[vdW-DF2] A-type O3Y2, Se_O center (6-fold site), 1 in 27: theoretical maximum bandgap in the neighbourhood of the Fermi energy = 3.598 eV, theoretical HOMO-LUMO gap = 3.598 eV; vs experimental value: undoped O3Y2 (Ia-3): band gap = 5.6 eV (approximate value)
[CAM-B3LYP] B4P2AsSb [Pmm2], neutral B vacancy (next to 2 As and 2 P), 32-atom cell (remark: doubtful): theoretical maximum bandgap in the neighbourhood of the Fermi energy = 1.580 eV, total magnetization of the cell = 0.250 Bohr magnetons, largest atomic spin magnetic moment = 0.060 Bohr magnetons
[PBEsol] Fr2PdSe2 [Immm], As substituting for Se, 1 in 14 (remark: doubtful): theoretical maximum bandgap in the neighbourhood of the Fermi energy = 0.488 eV
[r2SCAN0] zinc-blende ZnSe [F-43m]: theoretical maximum bandgap in the neighbourhood of the Fermi energy = 3.411 eV, theoretical HOMO-LUMO gap = 3.411 eV; vs experimental value: band gap = 2.67 eV (zincblende)
[HSE06] rhombohedral KNbO3 [R3m, #160]: theoretical maximum bandgap in the neighbourhood of the Fermi energy = 3.662 eV, theoretical HOMO-LUMO gap = 3.662 eV
[r2SCAN50] Br2Mn [P63mc, #186], V_Mn[0] center, 24-atom cell: theoretical maximum bandgap in the neighbourhood of the Fermi energy = 4.676 eV, theoretical HOMO-LUMO gap = 0.000 eV, total magnetization of the cell = 33 Bohr magnetons, largest atomic spin magnetic moment = 4.656 Bohr magnetons; vs experimental value: Br2Mn (P-3m1): band gap = 4.4 eV (film, 1 layer, 1.7 K, scanning tunnelling spectroscopy)
[MS-PBEl] NaAg2Cl3 [I4/mmm], I substituting for Cl (next to 5 Ag and 1 Na), 1 in 15: theoretical maximum bandgap in the neighbourhood of the Fermi energy = 1.645 eV, theoretical HOMO-LUMO gap = 1.645 eV
[HSE06] Mo4S4Se6W, Te_Se center (site 1 of 6) in a sheet, 1 in 12: theoretical maximum bandgap in the neighbourhood of the Fermi energy = 2.039 eV, theoretical HOMO-LUMO gap = 2.039 eV
[r2SCAN+rVV10] Ga3N6Sc2Y [C2/m, #12], Al_Ga center (site 1 of 2), 1 in 9: theoretical maximum bandgap in the neighbourhood of the Fermi energy = 1.778 eV, theoretical HOMO-LUMO gap = 1.778 eV
[r2SCAN0] Mg12CSe11 [P1], close pair (remark: doubtful): theoretical maximum bandgap in the neighbourhood of the Fermi energy = 2.843 eV
[r2SCAN0] zircon-type HoO4V (remark: doubtful): theoretical maximum bandgap in the neighbourhood of the Fermi energy = 5.459 eV; vs experimental value: band gap = 3.79 eV (optical absorption)
[HSE06] Al8As3Sb5 [Pm], P substituting for Sb (site 2 of 4), 1 in 20: theoretical maximum bandgap in the neighbourhood of the Fermi energy = 1.417 eV, theoretical HOMO-LUMO gap = 1.417 eV